DFT results

compound	space group	system	functional	remark	result	experiment
B2 BiIn	-	-	DFT (PBEsol)	-	density 9.522 g/cm3; mean nearest-neighbor separation 3.323 Å; lattice parameter along the a axis 3.837 Å; minimum distance from Bi to any other atom 3.323 Å	-
h-MgO	P63/mmc	+2.25% uniaxial strain along [0001], other dimensions held	WC	-	calculated E_gap 3.0 eV	unstrained MgO (Fm-3m): band gap 7.7 eV (direct, optical)
Ag2ClBr	R-3m	-	SevenNet-0 (machine-learned potential)	-	mean atomic volume 24 Å^3/atom	-
2H-SnS2	-	-0.8% (0001) biaxial strain	PBE+D3(BJ)	-	lattice parameter along the a axis 3.638 Å; c-axis lattice parameter 5.840 Å; density 4.536 g/cm3; mean nearest-neighbor separation 2.574 Å; shortest S–neighbor distance in the first coordination shell 2.574 Å; longest S–neighbour distance in the first coordination sphere 2.574 Å	unstrained SnS2 (2H, P-3m1): a = 3.647, c = 5.899 Å; unstrained SnS2 (berndtite, P-3m1): density 4.5 g/cm³ (synthetic)
2H-ZnSe	-	-	PBE+D3(BJ)	-	mean atomic volume 23 Å^3/atom	volume 22.39 Å³/atom (diffraction)
cubic WNb	Pm-3m, no. 221	-	DFT (PBE)	-	average DOS within approximately ±0.2 eV of the Fermi level 0.627 states/eV per atom; mean Fermi velocity ⟨v_F⟩ 7.736 10⁵ m/s	-
TiTa2NbC4	Cmmm	-0.8% biaxial strain in the (001) plane	DFT-LDA	-	lattice parameter along the a axis 6.158 Å; lattice constant b 8.712 Å; c-axis lattice parameter 3.119 Å; density 10.93 g/cm3; mean nearest-neighbor separation 2.169 Å; shortest Ti–neighbor distance in the first coordination shell 2.152 Å	-
Zn2As2O7	C2/m	-	HSE06@PBE	-	calculated E_gap 3.7 eV	-
rhombohedral Mn2IrBa3O9	R3m, no. 160	-3% (0001) biaxial strain	RPBE	-	magnetic moment 0.1 μ_B/atom	-
hexagonal TaCo6GeSi	P-6, no. 174	FM state	revTPSS	doubtful: it includes the strain energy of another functional's geometry	ΔE_f -0.1 eV per atom	-
C1b SnPtMn	-	+2% (111) biaxial strain	DFT (PBE)	-	magnetic moment 1.2 μ_B/atom	unstrained SnPtMn (C1b, F-43m): saturation moment per atom 1.17 μB
zinc-blende CdS	F-43m	-	PBE+D3(BJ)	-	polycrystalline shear modulus in the Voigt-Reuss-Hill approximation 15.83 GPa; isotropic Young's modulus in the Voigt–Reuss–Hill (VRH) scheme 43.61 GPa; single-crystal elastic constant C11 70.65 GPa; single-crystal elastic constant C12 53.97 GPa; single-crystal elastic constant C44 24.26 GPa	CdS (P63mc): Young's modulus 45 GPa; CdS (hexagonal, P63mc): shear modulus 15 GPa (polycrystal, 293 K)
CdZnO2	P3m1	-	MACE-MPA-0 (machine-learned potential)	-	single-crystal elastic constant C44 20.05 GPa; Poisson's ratio ν_H in the Hill approximation 0.385; isotropic aggregate V_P 4.861 km/s; transverse wave speed c_T in a polycrystalline solid 2.105 km/s; Debye temperature derived from elastic moduli 289.7 K	-
2H-GaAs	-	uniaxial [0001] strain of +1.2%	B3LYP	-	calculated minimum direct band gap 1.528 eV	unstrained GaAs (F-43m): band gap 1.5 eV (300 K)
Sr2CaHf2O7	I4mm	at 4.5 GPa	DFT (PBE)	-	lattice parameter along the a axis 4.081 Å; c-axis lattice parameter 20.46 Å; density 6.668 g/cm3; mean nearest-neighbor separation 2.152 Å; shortest Sr–neighbor distance in the first coordination shell 2.299 Å; longest Sr–neighbour distance in the first coordination sphere 2.890 Å	-
MoS2	-	2D sheet	rev-vdW-DF2	-	average two-dimensional elastic modulus E_2D 128.7 N/m	-
trigonal Sn3TiSe8	P-3m1, no. 164	uniaxial [1-100] strain of +1%	PBE+D3(BJ)	-	lattice parameter along the a axis 3.793 Å; c-axis lattice parameter 23.75 Å; density 5.848 g/cm3; mean nearest-neighbor separation 2.685 Å; shortest Ti–neighbor distance in the first coordination shell 2.605 Å; longest Ti–neighbour distance in the first coordination sphere 2.616 Å	-
tetragonal CdI2	P4_2/nmc, no. 137	same cell size and shape as HgI2	r2SCAN+D4	-	calculated minimum direct band gap 2.590 eV	CdI2 (P63mc): smallest direct gap 3.8 eV (at an unstated temperature, by optical reflectivity, on a single crystal)
ZrSi7C8	P3m1	-	PBE0@PBE	-	calculated minimum direct band gap 2.501 eV	-
rhombohedral FeScLa2O6	R-3, no. 148	pressurized to 5 GPa	DFT (r2SCAN)	doubtful: the run may have ended in a false, metastable or unconverged electronic or spin state	lattice parameter along the a axis 5.558 Å; c-axis lattice parameter 13.24 Å; density 6.676 g/cm3; mean nearest-neighbor separation 2.027 Å; shortest La–neighbor distance in the first coordination shell 2.412 Å; longest La–neighbour distance in the first coordination sphere 2.797 Å	-
hexagonal SiO2	P6_322, no. 182	-1.2% (10-10) biaxial strain	Vashishta (force field)	-	energy relative to the unstrained structure -0.608 meV atom⁻¹; direction-averaged in-plane stress σ_ip (positive for tension) -0.116 GPa	-
rhombohedral MoZr2Ti2C5	R3m, no. 160	-	MACE-MPA-0 (machine-learned potential)	-	single-crystal elastic constant C44 186.1 GPa; Poisson's ratio ν_H in the Hill approximation 0.236; isotropic aggregate V_P 8.684 km/s; transverse wave speed c_T in a polycrystalline solid 5.105 km/s; Debye temperature derived from elastic moduli 747.8 K	-
tetragonal PbSnS2	P4mm, no. 99	-	rev-vdW-DF2	-	calculated minimum direct band gap 0.702 eV	-
rhombohedral IrRuSi4	R-3m, no. 166	-	DFT (PBEsol)	-	average DOS within approximately ±0.2 eV of the Fermi level 0.402 states/eV per atom	-